Rb2PaF7 (C2/c): theory against experiment

Volume. Calculations give 16.59 Å³/atom with r2SCAN and 16.14 Å³/atom with r2SCAN+rVV10. Experiment gives 16.35 Å³/atom (100 K, diffraction).